Simulation summary

Mg2Cd2HgSe5 (P3m1) by MACE-MPA-0 (machine-learned potential) -> cell volume per atom 29.2 Å³/atom
cubic perovskite barium ruthenate by GGA-PBEsol -> net magnetization 0.25 Bohr magnetons per atom; vs experimental value: saturation moment per atom 0.16 μB (3C cubic perovskite)